crystal	symmetry	case	functional	remark	result	experiment
half-Heusler TiPtSn	-	-	r2SCAN+D4	-	formation energy -0.94 eV/atom	-
D023 hafnium trialuminide	I4/mmm, No. 139	-	PBE0	-	lattice constant a 3.981 Å; lattice constant c 17.117 Å	a = 3.99, c = 17.15 Å (X-ray diffraction)
lithium metaborate	P21/c, No. 14	-	optB88-vdW	-	formation energy -2.59 eV/atom	formation enthalpy -1032.2 kJ/mol, or -2.6745 eV/atom (298.15 K)
B2 HfRh	-	-	DFT (r2SCAN)	-	cohesive energy 6.78 eV per atom	-
B3 Cd4 O10 Y1	Cm, No. 8	-	DFT-PBEsol	-	theoretical band gap 2.06 eV	-
F6 Gd1 K3	P21/c, No. 14	-	hybrid DFT (HSE06)	-	theoretical least direct gap 8.22 eV	-
bismuth copper selenium oxide	P4/nmm, No. 129	-	optB88-vdW	-	lattice constant a 3.951 Å; lattice constant c 9.096 Å	a = 3.929, c = 8.929 Å (powder XRD)
face-centered cubic iridium	-	-	HSEsol	-	isotropic shear modulus 277 GPa; isotropic Young's modulus 683 GPa; isotropic Poisson's ratio 0.232; elastic constant C11 717 GPa; elastic constant C12 278 GPa; elastic constant C13 278 GPa	shear modulus 210 GPa (fcc), Young's modulus 524 GPa (fcc), Poisson's ratio 0.26 (fcc, 298 K, annealed), C11 580 GPa (single crystal, 300 K), C12 242 GPa (fcc, 298 K)
cubic vanadium(II) oxide	-	on the r2SCAN+U structure	r2SCAN+DMFT at 600 K, paramagnetic	-	theoretical band gap 2.50 eV	-
Na2Mg(CO3)2	R-3	-	r2SCANh	-	theoretical band gap 6.34 eV	-
B11 Li6 O22 Rb5	C2, No. 5	-	r2SCAN0	-	volume 12.2 Å³/atom	volume 12.34 Å³/atom (153 K, diffraction)
Ba1 Cu1 O5 Sm2	Pnma, No. 62	-	revPBE	of the electrons alone, at long wavelengths	refractive index 2.53; birefringence 0.468	-
ZnWO4	P2/c	-	B3LYP	the highest of several in any direction	LO phonon at Γ 902 cm⁻¹	-
orthorhombic tungsten(IV) telluride	-	-	BLYP	it relaxed far from the starting structure	formation energy -0.07 eV/atom	formation enthalpy -38 kJ/mol (single crystal, 298.15 K, fluorine combustion calorimetry)
iron monoaluminide	Pm-3m, No. 221	-	revPBE+D3	-	net magnetic moment 0.34 μB/atom	-
α-niobium hemicarbide	Pnma, No. 62	-	r2SCAN0	-	formation energy -0.73 eV/atom	Nb2C (α, orthorhombic): formation enthalpy -191.5 kJ/mol